Simulation summary

CuAl₂O₄ (P4₂/mcm) by r²SCAN+U+rVV10 => maximum local magnetic moment 0.70 μB, saturation magnetic polarisation J_s 0.00 T, lowest energy among non-FM spin configurations, referenced to FM -11 meV per magnetic atom
Ca₂Fe₂TaN₅ (P2₁/c) by DFT (r2SCAN) => maximum local magnetic moment 2.61 μB, saturation magnetic polarisation J_s 0.00 T
RbNaCoMnSe₃ (Cm) by DFT (r2SCAN) (remark: the magnetic order is undecided) => maximum local magnetic moment 4.10 μB, saturation magnetic polarisation J_s 0.12 T, lowest energy among non-FM spin configurations, referenced to FM -162 meV per magnetic atom
FeCmO₃ (R3c) by r²SCAN+U => maximum local magnetic moment 6.38 μB, saturation magnetic polarisation J_s 0.00 T, lowest energy among non-FM spin configurations, referenced to FM -143 meV per magnetic atom
Mn3Ga2Ge (Amm2) by DFT (r2SCAN) (remark: the magnetic order is undecided) => maximum local magnetic moment 3.10 μB, saturation magnetic polarisation J_s 0.00 T, spin polarization ratio at the Fermi energy (absolute value) 0.00 %, lowest energy among non-FM spin configurations, referenced to FM -78 meV per magnetic atom
InRhVO₆ (Pm) by DFT (r2SCAN) (remark: the magnetic order is undecided) => maximum local magnetic moment 0.43 μB, saturation magnetic polarisation J_s 0.06 T, spin polarization ratio at the Fermi energy (absolute value) 12 %, lowest energy among non-FM spin configurations, referenced to FM -3 meV per magnetic atom
SmFeCo₃B (P6/mmm) by DFT (r2SCAN) (remark: 4f moments left out) => maximum local magnetic moment 2.95 μB, saturation magnetic polarisation J_s 0.00 T, spin polarization ratio at the Fermi energy (absolute value) 0.00 %, lowest energy among non-FM spin configurations, referenced to FM -6 meV per magnetic atom
FeOBr (Pmmn) by r²SCAN+U+rVV10 => maximum local magnetic moment 3.85 μB, saturation magnetic polarisation J_s 0.00 T, lowest energy among non-FM spin configurations, referenced to FM -107 meV per magnetic atom
NiGeWO₆ (Pbcn) by r²SCAN+U => maximum local magnetic moment 1.70 μB, saturation magnetic polarisation J_s 0.00 T, lowest energy among non-FM spin configurations, referenced to FM -4 meV per magnetic atom
TiNi₄P₂ (P4₂/mnm) by DFT (r2SCAN) (remark: the magnetic order is undecided) => maximum local magnetic moment 0.29 μB, saturation magnetic polarisation J_s 0.10 T, spin polarization ratio at the Fermi energy (absolute value) 0.00 %, lowest energy among non-FM spin configurations, referenced to FM 7 meV per magnetic atom
Ni2Mo3O8 (P63mc) by hybrid DFT (HSE06) => maximum local magnetic moment 1.72 μB, saturation magnetic polarisation J_s 0.33 T, lowest energy among non-FM spin configurations, referenced to FM 1 meV per magnetic atom [expt.: ordered moment 1.47 μB (hexagonal, polar honeycomb M2Mo3O8 type, single crystal, for Ni, 2 K, single-crystal neutron diffraction)]
FePd₂ (Pnma) by DFT (PBEsol) => maximum local magnetic moment 3.14 μB, saturation magnetic polarisation J_s 1.07 T, spin polarization ratio at the Fermi energy (absolute value) 71 %, lowest energy among non-FM spin configurations, referenced to FM 50 meV per magnetic atom
Cr3O5 (C2/c) by r²SCAN+U => maximum local magnetic moment 2.24 μB, saturation magnetic polarisation J_s 1.18 T, spin polarization ratio at the Fermi energy (absolute value) 100 %, lowest energy among non-FM spin configurations, referenced to FM 15 meV per magnetic atom
LaRuF₇ (Pna2₁) by r²SCAN+rVV10 (remark: the magnetic order is undecided) => maximum local magnetic moment 1.16 μB, saturation magnetic polarisation J_s 0.19 T, lowest energy among non-FM spin configurations, referenced to FM 0.0 meV per magnetic atom
IrO(AsO₄) (P1) by r²SCAN+rVV10 => maximum local magnetic moment 0.37 μB, saturation magnetic polarisation J_s 0.00 T
Sr2MnS3 (Pnma) by DFT (r2SCAN) => maximum local magnetic moment 4.06 μB, saturation magnetic polarisation J_s 0.00 T, lowest energy among non-FM spin configurations, referenced to FM -67.7 meV per magnetic atom
PtGaTaTe5 (P21/m) by r²SCAN+rVV10 => maximum local magnetic moment 0.57 μB, saturation magnetic polarisation J_s 0.00 T, spin polarization ratio at the Fermi energy (absolute value) 0.00 %, lowest energy among non-FM spin configurations, referenced to FM -28 meV per magnetic atom
Li2CuFeRh4O9 (Cm) by r²SCAN+U => maximum local magnetic moment 3.95 μB, saturation magnetic polarisation J_s 0.00 T, lowest energy among non-FM spin configurations, referenced to FM -27 meV per magnetic atom
Ba₃IrO₅ (P4bm) by DFT (r2SCAN) => maximum local magnetic moment 0.29 μB, saturation magnetic polarisation J_s 0.07 T
AlCrGeSe5 (P21/c) by r²SCAN+rVV10 => maximum local magnetic moment 2.96 μB, saturation magnetic polarisation J_s 0.00 T, lowest energy among non-FM spin configurations, referenced to FM -1 meV per magnetic atom
HfFeCu2 (R3m) by DFT (r2SCAN) => maximum local magnetic moment 2.30 μB, saturation magnetic polarisation J_s 0.00 T, spin polarization ratio at the Fermi energy (absolute value) 0.00 %, lowest energy among non-FM spin configurations, referenced to FM -10 meV per magnetic atom
MgVBe₂ (P2/m) by DFT (r2SCAN) => maximum local magnetic moment 1.61 μB, saturation magnetic polarisation J_s 0.00 T, spin polarization ratio at the Fermi energy (absolute value) 0.00 %
MgTi3O4 (Pnma) by r²SCAN+U => maximum local magnetic moment 0.54 μB, saturation magnetic polarisation J_s 0.00 T, lowest energy among non-FM spin configurations, referenced to FM -41 meV per magnetic atom
CrS (P6₃/mmc) by DFT (r2SCAN) => maximum local magnetic moment 3.35 μB, saturation magnetic polarisation J_s 0.00 T, spin polarization ratio at the Fermi energy (absolute value) 0.00 %, lowest energy among non-FM spin configurations, referenced to FM -85 meV per magnetic atom [expt.: CrS (monoclinic, C2/c): ordered moment 3.4 μB (for Cr, neutron diffraction)]